Computed values

According to PBEsol+D3(BJ), ordered Mg₃Ga₀.₅Al₀.₅ (P4/mmm) (remark: doubtful: it includes the strain energy of another functional's geometry) has a formation energy of 0.0 eV/atom.
At the PBEsol level, B₂InN₅Sc₂ (R3m) (at 1.5 GPa) shows a density of states within about 0.2 eV of the Fermi level of 0.403 states/eV per atom.
At the PET-MAD-S 1.6 (machine-learned potential) level, InY₂Zn (Imm2) shows a lowest optical phonon at the zone centre (negative if imaginary) of 66.91 cm⁻¹.
At the HSE06+D3(BJ) level, WHfS2Te2 (P-3m1) (at 4.5 GPa) shows a density of states within about 0.4 eV of the Fermi level of 0.344 states/eV per atom.
At the LDA level, Ce3ZnN (P4/mmm) (on the lattice of La3ZnN) shows a density of states within about 0.2 eV of the Fermi level of 3.445 states/eV per atom and a largest spin moment on one atom of 0.001 μB.
According to MACE-MPA-0 (machine-learned potential), CuGaHg₂Te₄ (I4̄) has a volume of 33 Å³/atom.
According to PBEsol, As₂FePdSr (F222) (+2.4% uniaxial strain along [001]) has a net magnetic moment of 0.0 μB/atom.
At the PBEsol level, P₂Rh₂Y (P4/nmm) shows a formation energy of -1.2 eV/atom.
At the PBEsol0 level, In4TeSeS2 (P1) (Cm order with 50% unlike pairs) shows a computed band gap of 2.0 eV.
According to r2SCAN-L, AuNi₂Zn (I4/mmm) (-2.25% biaxial strain in the (001) plane, other dimensions held) (remark: doubtful: the average over energy may be far from the value at the Fermi level itself, and can even change the other way) has a density of states within about 0.2 eV of the Fermi level of 0.844 states/eV per atom.
At the vdW-DF level, AlCuTi₂ (P2₁/m) (-2.4% uniaxial strain along [100]) shows a density of states within about 0.2 eV of the Fermi level of 0.758 states/eV per atom.
At the LDA level, MgTl2Se4 (P-42m) (remark: doubtful: the gap is so narrow that the bands may be inverted) shows a hole mass (harmonic mean over directions) of 0.114 m_e.
At the PET-MAD-S 1.6 (machine-learned potential) level, BaBiNaTe₃ (P2₁/m) shows a bulk modulus of 23 GPa.
As measured, NaO4Ti2 (Pnma) has a volume of 10.51 Å³/atom (diffraction). At the vdW-DF2 level, NaO₄Ti₂ (Imm2) shows a volume of 13 Å³/atom.
At the BEEF-vdW level, AuSnBi (I4mm) shows a density of states within about 0.2 eV of the Fermi level of 0.391 states/eV per atom and a mean Fermi velocity of 8.882 10⁵ m/s.
According to PBEsol, ordered Hg₀.₅Mg₀.₅Te (R3m) has a lowest optical phonon at the zone centre (negative if imaginary) of 25.97 cm⁻¹.
According to PBEsol, Co₃Hf₈Ni (P4/mmm) (+0.75% biaxial strain in the (001) plane) has a computed band gap of 0.0 eV.
According to r2SCAN+D3(BJ), C₆H₆IN (P2₁/m) has a volume of 12 Å³/atom.
According to MACE-MPA-0 (machine-learned potential), Mo₂N₂RuV (Amm2) has a formation energy of -0.3 eV/atom.
According to r²SCAN, C₈Sc₃Ti₅ (R3̄m) has a volume of 11 Å³/atom.
At the B3LYP level, CrN₂ (P6₃/mmc) shows a computed band gap of 1.2 eV.
At the r²SCAN level, AuPt₉Sn₂ (P4/mmm) (+3% biaxial strain in the (001) plane) shows a density of states within about 0.4 eV of the Fermi level of 0.789 states/eV per atom and a mean in-plane stress, positive in tension of 4.204 GPa.
According to r2SCAN+D3(BJ), Br₄Cl₂LaLu (C2) (remark: doubtful) has a hole mass (harmonic mean over directions) of 1.761 m_e.
According to TM, CdHg₂Te₄Zn (R3m) (remark: doubtful: the gap is so narrow that the bands may be crossed or inverted) has a computed smallest direct gap of 0.118 eV.
At the HSE06+D3 level, C₃H₃BrN₂S₃ (P2₁/m) shows a density of 1.942 g/cm³, a mean distance to the nearest neighbour of 1.374 Å, a lattice constant a of 7.125 Å, a lattice constant b of 7.106 Å, a lattice constant c of 8.329 Å and a β of the conventional cell of 99.62 °.
At the HLE17 level, Cl₃Si (R3̄) (-0.8% biaxial strain in the (0001) plane) shows a computed band gap of 5.9 eV.
At the r²SCAN level, BNi₄Y (P6/mmm) (+0.5% biaxial strain in the (0001) plane) shows a lattice constant a of 4.975 Å, a lattice constant c of 6.857 Å, a density of 7.558 g/cm³, a mean distance to the nearest neighbour of 2.238 Å, a shortest distance from B to its first shell of neighbours of 2.023 Å and a longest distance from B to its first shell of neighbours of 2.023 Å.
At the PBEsol level, ordered ZnSe₀.₂Te₀.₈ (Cm) (+1% uniaxial strain along [001]) shows a mean electron effective mass of 0.08 m_e.
At the r²SCAN level, MnRu₂Zn (R3̄m) shows a formation energy of 0.0 eV/atom.
According to HSE06, Mg₂N₄SbSc (Pmn2₁) has a computed band gap of 3.6 eV.
According to HSE06, BeGe₂HgP₄ (I4̄) has a computed band gap of 1.6 eV.
At the HSE06 level, MoRu₃ (Pmm2) (+2% uniaxial strain along [010]) shows a computed band gap of 0.0 eV.